{"formula": "Ga3PSb2", "sg": "Imm2", "xc": "PET-OMAD-S (machine-learned potential)", "atomic volume [Å3/atom]": 25.3}
{"formula": "lithium", "sg": "Im-3m", "lab value": "volume = 21.63 Å³/atom (293 K, diffraction)", "xc": "PBEsol", "atomic volume [Å3/atom]": 20.3}